First-principles data

SrSb2F12 (P-1) by r2SCAN+rVV10 → calculated least direct gap with spin-orbit coupling 5.74 eV
Ba1 O7 U2 (No. 141) by r²SCAN → calculated least direct gap with spin-orbit coupling 1.97 eV
Bi1 In1 S3 (No. 11) by r2SCAN+rVV10 → calculated least direct gap with spin-orbit coupling 1.23 eV [experiment: Bi1 In1 S3 (Pnma): band gap 1.3 eV (film, 500 nm, optical absorption)]
Au1 Ir1 S2 (No. 166) by r²SCAN → calculated least direct gap with spin-orbit coupling 1.67 eV
Lu1 Se2 Tl1 (No. 166) by r2SCAN+rVV10 → calculated least direct gap with spin-orbit coupling 2.14 eV
Se4 Sn1 Sr3 (No. 25) by r2SCAN+rVV10 → calculated least direct gap with spin-orbit coupling 0.87 eV
Rb2Pb(SeO4)2 (R-3m) by r²SCAN → calculated least direct gap with spin-orbit coupling 4.31 eV
Ag2 Be1 S4 Sn1 (No. 82) by r²SCAN → calculated least direct gap with spin-orbit coupling 1.40 eV
As2 K2 Pt1 (No. 63) by r2SCAN+rVV10 → calculated least direct gap with spin-orbit coupling 0.37 eV
In2 O6 Sn1 Zn1 (No. 146) by r²SCAN → calculated least direct gap with spin-orbit coupling 1.95 eV
Bi2 O7 Zr2 (No. 4) by r²SCAN → calculated least direct gap with spin-orbit coupling 3.26 eV [experiment: Bi2 O7 Zr2 (defect fluorite, Fm-3m): band gap 2.27 eV (powder, UV-Vis-NIR diffuse reflectance)]
Bi1 P2 S6 Tl1 (No. 4) by r²SCAN → calculated least direct gap with spin-orbit coupling 1.65 eV [experiment: band gap 1.81 eV (optical)]
Ba(OH)I (Pnma) by r2SCAN+rVV10 → calculated least direct gap with spin-orbit coupling 4.43 eV
N3 W1 Y1 (No. 11) by r²SCAN → calculated least direct gap with spin-orbit coupling 1.75 eV
In1 La1 Te2 (No. 38) by r2SCAN+rVV10 → calculated least direct gap with spin-orbit coupling 0.49 eV
ordered Mg0.75Hg0.25O (No. 65) by r²SCAN → calculated least direct gap with spin-orbit coupling 1.62 eV
Ga1 In1 Te4 Zn1 (No. 82) by r2SCAN+rVV10 → calculated least direct gap with spin-orbit coupling 1.17 eV
RbYTe2 (P63/mmc) by r2SCAN+rVV10 → calculated least direct gap with spin-orbit coupling 2.22 eV
Cd1 Cu2 Ge1 Se2 Te2 (No. 5) by r2SCAN+rVV10 → calculated least direct gap with spin-orbit coupling 0.11 eV
spinel MgSc2Te4 by r2SCAN+rVV10 → calculated least direct gap with spin-orbit coupling 0.45 eV
In2 Se3 Te1 Zn1 (No. 1) by r2SCAN+rVV10 → calculated least direct gap with spin-orbit coupling 1.14 eV
Be1 N2 Sn1 (No. 33) by r²SCAN → calculated least direct gap with spin-orbit coupling 1.80 eV
Mg3ReH7 (P63/mmc) by r²SCAN → calculated least direct gap with spin-orbit coupling 2.95 eV
CaBiO2Cl (P21/m) by r²SCAN → calculated least direct gap with spin-orbit coupling 4.10 eV
ordered CdTe0.2S0.8 (No. 119) by r2SCAN+rVV10 → calculated least direct gap with spin-orbit coupling 0.75 eV [experiment: CdTe0.2S0.8 (alloy, wurtzite, P63mc): optical gap 2.0 eV (film, direct allowed transition, optical transmission)]
Ag3 O4 Sb1 (No. 91) by r²SCAN → calculated least direct gap with spin-orbit coupling 0.58 eV
B2 Mg3 O8 Pt1 (No. 12) by r²SCAN → calculated least direct gap with spin-orbit coupling 2.84 eV
In2 S1 Te2 (No. 12) by r2SCAN+rVV10 → calculated least direct gap with spin-orbit coupling 1.54 eV
Cu2 Hg1 S2 Si1 Te2 (No. 5) by r²SCAN → calculated least direct gap with spin-orbit coupling 0.35 eV
ZnTe (P6422) by r2SCAN+rVV10 → calculated least direct gap with spin-orbit coupling 0.95 eV [experiment: ZnTe (zincblende, F-43m): band gap 2.3 eV]
B2 Ba2 Mg2 O10 Te1 (No. 64) by r²SCAN → calculated least direct gap with spin-orbit coupling 4.07 eV
Te5 Zr1 (No. 8) by r2SCAN+rVV10 → calculated least direct gap with spin-orbit coupling 0.38 eV [experiment: Te5 Zr1 (Cmcm): band gap 0.01 eV (single crystal, approximate, chemical vapour transport grown, resistivity peak at 145 K)]